Computed values

Calculations on ordered Sn₀.₁₂₅Si₀.₈₇₅ (Cmm2, No. 35) with PBEsol on HSE06 bands with spin–orbit coupling yield a directionally averaged hole mobility at 300 K of 1073 cm² V⁻¹ s⁻¹.
Calculations on ZrAuGa (F-43m) (+0.75% uniaxial strain along [001]) with PBEsol on HSE06 bands with spin–orbit coupling (remark: doubtful) yield a directionally averaged hole mobility at 300 K of 77.45 cm² V⁻¹ s⁻¹, a longitudinal hole mobility μh (along the stress, T = 300 K) of 73.01 cm² V⁻¹ s⁻¹ and an average hole mobility perpendicular to the stress at 300 K of 79.67 cm² V⁻¹ s⁻¹.
Calculations on 2H-WSe₂ (P6₃/mmc, No. 194) (+3.6% shear strain between [11-20] and [0001]) with PBEsol on HSE06 bands with spin–orbit coupling yield a directionally averaged hole mobility at 300 K of 438.7 cm² V⁻¹ s⁻¹. As measured, unstrained WSe2 (P63/mmc) has a hole mobility of 80 cm²/(V s).
Calculations on SnPtS₄ (P3̄m1, No. 164) (at 0.5 GPa) with PBEsol on HSE06 bands with spin–orbit coupling (remark: doubtful) yield a directionally averaged hole mobility at 300 K of 18.14 cm² V⁻¹ s⁻¹, a basal-plane hole mobility at 300 K of 14.61 cm² V⁻¹ s⁻¹ and a hole mobility along the c axis at 300 K of 25.19 cm² V⁻¹ s⁻¹.
Calculations on TeSe₂ (C2, No. 5) (-0.75% biaxial strain in the (010) plane) with PBEsol on HSE06 bands with spin–orbit coupling yield a directionally averaged hole mobility at 300 K of 129.3 cm² V⁻¹ s⁻¹, a μp (∥ strained plane, avg., 300 K) of 169.5 cm² V⁻¹ s⁻¹ and a hole mobility μh normal to the plane of strain at 300 K of 49.05 cm² V⁻¹ s⁻¹.
Calculations on CsKMg₂Sb₂ (P4mm, No. 99) with PBEsol on HSE06 bands with spin–orbit coupling yield a directionally averaged hole mobility at 300 K of 49.81 cm² V⁻¹ s⁻¹, a basal-plane hole mobility at 300 K of 69.05 cm² V⁻¹ s⁻¹ and a hole mobility along the c axis at 300 K of 11.33 cm² V⁻¹ s⁻¹.
With PBEsol on HSE06 bands with spin–orbit coupling, we obtain for half-Heusler TiPtGe (F-43m) (-1.5% biaxial strain in the (110) plane) a directionally averaged hole mobility at 300 K of 127.3 cm² V⁻¹ s⁻¹, a μp (∥ strained plane, avg., 300 K) of 160.4 cm² V⁻¹ s⁻¹ and a hole mobility μh normal to the plane of strain at 300 K of 61.17 cm² V⁻¹ s⁻¹.
Calculations on MgAl₂GeN₄ (I4̄2m, No. 121) (-1.5% biaxial strain in the (100) plane) with PBEsol on HSE06 bands with spin–orbit coupling (remark: doubtful) yield a directionally averaged hole mobility at 300 K of 27.65 cm² V⁻¹ s⁻¹, a μp (∥ strained plane, avg., 300 K) of 32.77 cm² V⁻¹ s⁻¹ and a hole mobility μh normal to the plane of strain at 300 K of 17.43 cm² V⁻¹ s⁻¹.
Calculations on SnSi3 (R3m) (+1.6% biaxial strain in the (0001) plane) with PBEsol on HSE06 bands with spin–orbit coupling (remark: doubtful: the k-mesh, or the interpolation on it, may be too coarse) yield a directionally averaged hole mobility at 300 K of 2234 cm² V⁻¹ s⁻¹, a μp (∥ strained plane, avg., 300 K) of 3002 cm² V⁻¹ s⁻¹ and a hole mobility μh normal to the plane of strain at 300 K of 697.3 cm² V⁻¹ s⁻¹.
With PBEsol on HSE06 bands with spin–orbit coupling, we obtain for GeSi₅ (P3m1, No. 156) (-2.25% biaxial strain in the (0001) plane) a directionally averaged hole mobility at 300 K of 1831 cm² V⁻¹ s⁻¹, a μp (∥ strained plane, avg., 300 K) of 2459 cm² V⁻¹ s⁻¹ and a hole mobility μh normal to the plane of strain at 300 K of 574.1 cm² V⁻¹ s⁻¹.
With PBEsol on HSE06 bands with spin–orbit coupling, we obtain for ordered AlP₀.₅As₀.₅ (R3m, No. 160) (+1.5% biaxial strain in the (0001) plane) (remark: doubtful) a directionally averaged hole mobility at 300 K of 160.6 cm² V⁻¹ s⁻¹, a μp (∥ strained plane, avg., 300 K) of 136.9 cm² V⁻¹ s⁻¹ and a hole mobility μh normal to the plane of strain at 300 K of 208.2 cm² V⁻¹ s⁻¹.
Calculations on ordered Si₀.₅Ge₀.₂₅Sn₀.₂₅ (Fmm2, No. 42) (at 1 GPa) with PBEsol on HSE06 bands with spin–orbit coupling yield a directionally averaged hole mobility at 300 K of 2109 cm² V⁻¹ s⁻¹.
With PBEsol on HSE06 bands with spin–orbit coupling, we obtain for TiSi₂C₃ (P3m1, No. 156) (at 20 GPa) a directionally averaged hole mobility at 300 K of 263.2 cm² V⁻¹ s⁻¹ and a hole mobility along the c axis at 300 K of 335.9 cm² V⁻¹ s⁻¹.
With PBEsol on HSE06 bands with spin–orbit coupling, we obtain for Ge2Si (I41/amd) (+1% biaxial strain in the (110) plane) a directionally averaged hole mobility at 300 K of 7298 cm² V⁻¹ s⁻¹ and a μp (∥ strained plane, avg., 300 K) of 5954 cm² V⁻¹ s⁻¹.
With PBEsol on HSE06 bands with spin–orbit coupling, we obtain for ZrIrSb (F-43m) (-2.4% biaxial strain in the (001) plane) a directionally averaged hole mobility at 300 K of 307.8 cm² V⁻¹ s⁻¹, a μp (∥ strained plane, avg., 300 K) of 318.9 cm² V⁻¹ s⁻¹ and a hole mobility μh normal to the plane of strain at 300 K of 285.5 cm² V⁻¹ s⁻¹.
With PBEsol on HSE06 bands with spin–orbit coupling, we obtain for tetragonal PbTiO₃ (+3.6% shear strain between [100] and [001]) a directionally averaged hole mobility at 300 K of 59.38 cm² V⁻¹ s⁻¹.
With PBEsol on HSE06 bands with spin–orbit coupling, we obtain for ScAlN2 (R-3m) (+2% biaxial strain in the (0001) plane) (remark: doubtful) a directionally averaged hole mobility at 300 K of 323.8 cm² V⁻¹ s⁻¹, a μp (∥ strained plane, avg., 300 K) of 201.1 cm² V⁻¹ s⁻¹ and a hole mobility μh normal to the plane of strain at 300 K of 569.3 cm² V⁻¹ s⁻¹.
With PBEsol on HSE06 bands with spin–orbit coupling, we obtain for GeSi₂ (I4̄m2, No. 119) (-2.4% uniaxial strain along [001]) a directionally averaged hole mobility at 300 K of 8190 cm² V⁻¹ s⁻¹, a longitudinal hole mobility μh (along the stress, T = 300 K) of 8903 cm² V⁻¹ s⁻¹ and an average hole mobility perpendicular to the stress at 300 K of 7833 cm² V⁻¹ s⁻¹.
Calculations on B₂PSb (R3m, No. 160) (+3% biaxial strain in the (11-20) plane) with PBEsol on HSE06 bands with spin–orbit coupling (remark: doubtful) yield a directionally averaged hole mobility at 300 K of 2115 cm² V⁻¹ s⁻¹, a μp (∥ strained plane, avg., 300 K) of 1282 cm² V⁻¹ s⁻¹ and a hole mobility μh normal to the plane of strain at 300 K of 3781 cm² V⁻¹ s⁻¹.
With PBEsol on HSE06 bands with spin–orbit coupling, we obtain for ordered In₀.₅Al₀.₅Sb (R3m, No. 160) (remark: doubtful) a directionally averaged hole mobility at 300 K of 869.0 cm² V⁻¹ s⁻¹, a basal-plane hole mobility at 300 K of 1161 cm² V⁻¹ s⁻¹ and a hole mobility along the c axis at 300 K of 285.1 cm² V⁻¹ s⁻¹. When In0.5Al0.5Sb (alloy, F-43m) is measured, the hole mobility is 80 cm²/(V s) (298 K). When In0.5Al0.5Sb (alloy, F-43m) is measured, the hole mobility is 80 cm²/(V s) (298 K, p-type).
Calculations on wurtzite BeSe (P63mc) (-1.5% biaxial strain in the (11-20) plane) with PBEsol on HSE06 bands with spin–orbit coupling yield a directionally averaged hole mobility at 300 K of 370.8 cm² V⁻¹ s⁻¹ and a μp (∥ strained plane, avg., 300 K) of 423.9 cm² V⁻¹ s⁻¹.
With PBEsol on HSE06 bands with spin–orbit coupling, we obtain for rhombohedral BN (+2% biaxial strain in the (0001) plane) a directionally averaged hole mobility at 300 K of 121.0 cm² V⁻¹ s⁻¹, a μp (∥ strained plane, avg., 300 K) of 168.2 cm² V⁻¹ s⁻¹ and a hole mobility μh normal to the plane of strain at 300 K of 26.51 cm² V⁻¹ s⁻¹. In the lab, unstrained BN (cubic, F-43m) shows a hole mobility of 500 cm²/(V s) (300 K).
With PBEsol on HSE06 bands with spin–orbit coupling, we obtain for SnSi₂ (I4̄m2, No. 119) (+1% biaxial strain in the (001) plane) a directionally averaged hole mobility at 300 K of 1859 cm² V⁻¹ s⁻¹ and a μp (∥ strained plane, avg., 300 K) of 1926 cm² V⁻¹ s⁻¹.
Calculations on HfSnS₄ (P3̄m1, No. 164) with PBEsol on HSE06 bands with spin–orbit coupling (remark: doubtful) yield a directionally averaged hole mobility at 300 K of 18.68 cm² V⁻¹ s⁻¹, a basal-plane hole mobility at 300 K of 16.44 cm² V⁻¹ s⁻¹ and a hole mobility along the c axis at 300 K of 23.16 cm² V⁻¹ s⁻¹.
Calculations on BSe (R3̄m, No. 166) (at 1.5 GPa) with PBEsol on HSE06 bands with spin–orbit coupling (remark: doubtful) yield a directionally averaged hole mobility at 300 K of 472.0 cm² V⁻¹ s⁻¹ and a hole mobility along the c axis at 300 K of 790.8 cm² V⁻¹ s⁻¹.
With PBEsol on HSE06 bands with spin–orbit coupling, we obtain for ordered Ga₀.₅Al₀.₅N (P4̄m2, No. 115) (remark: doubtful) a directionally averaged hole mobility at 300 K of 48.92 cm² V⁻¹ s⁻¹, a basal-plane hole mobility at 300 K of 55.69 cm² V⁻¹ s⁻¹, a hole mobility along the c axis at 300 K of 35.38 cm² V⁻¹ s⁻¹, a μp (∥ strained plane, avg., 300 K) of 55.69 cm² V⁻¹ s⁻¹ and a hole mobility μh normal to the plane of strain at 300 K of 35.38 cm² V⁻¹ s⁻¹. Measurements on Ga0.5Al0.5N (alloy, wurtzite, P63mc) find a hole mobility of 2.7 cm²/(V s) (film, 2.2e+17 carriers per cm³, p-type, Mg-doped, on AlN/sapphire template).
With PBEsol on HSE06 bands with spin–orbit coupling, we obtain for chalcopyrite-type ZnSiP₂ (remark: doubtful) a directionally averaged hole mobility at 300 K of 366.5 cm² V⁻¹ s⁻¹, a basal-plane hole mobility at 300 K of 338.0 cm² V⁻¹ s⁻¹ and a hole mobility along the c axis at 300 K of 423.4 cm² V⁻¹ s⁻¹. As measured, ZnSiP2 (I-42d) has a hole mobility of 25 cm²/(V s) (295 K).
Calculations on TaRhSn (F-43m) (+3% biaxial strain in the (001) plane) with PBEsol on HSE06 bands with spin–orbit coupling yield a directionally averaged hole mobility at 300 K of 102.7 cm² V⁻¹ s⁻¹, a μp (∥ strained plane, avg., 300 K) of 86.22 cm² V⁻¹ s⁻¹ and a hole mobility μh normal to the plane of strain at 300 K of 135.7 cm² V⁻¹ s⁻¹.
Calculations on half-Heusler TiIrAs with PBEsol on HSE06 bands with spin–orbit coupling yield a directionally averaged hole mobility at 300 K of 161.2 cm² V⁻¹ s⁻¹, a μp (∥ strained plane, avg., 300 K) of 161.2 cm² V⁻¹ s⁻¹ and a hole mobility μh normal to the plane of strain at 300 K of 161.2 cm² V⁻¹ s⁻¹.
Calculations on MoN₂ (P6₃/mmc, No. 194) (at 5 GPa) with PBEsol on HSE06 bands with spin–orbit coupling yield a directionally averaged hole mobility at 300 K of 5675 cm² V⁻¹ s⁻¹, a basal-plane hole mobility at 300 K of 5678 cm² V⁻¹ s⁻¹ and a hole mobility along the c axis at 300 K of 5669 cm² V⁻¹ s⁻¹.
With PBEsol on HSE06 bands with spin–orbit coupling, we obtain for BP (R-3m) (remark: doubtful) a directionally averaged hole mobility at 300 K of 2793 cm² V⁻¹ s⁻¹, a basal-plane hole mobility at 300 K of 947.4 cm² V⁻¹ s⁻¹ and a hole mobility along the c axis at 300 K of 6484 cm² V⁻¹ s⁻¹. In experiments on BP (F-43m), the hole mobility is 70 cm²/(V s) (300 K). In experiments on BP (sphalerite, F-43m), the hole mobility is 70 cm²/(V s) (300 K, low-temperature form). In experiments on BP (zincblende, F-43m), the hole mobility is 500 cm²/(V s) (300 K, heavy holes).
Calculations on SiP (R3m, No. 160) (at 1 GPa) with PBEsol on HSE06 bands with spin–orbit coupling (remark: doubtful) yield a directionally averaged hole mobility at 300 K of 370.0 cm² V⁻¹ s⁻¹ and a hole mobility along the c axis at 300 K of 783.3 cm² V⁻¹ s⁻¹.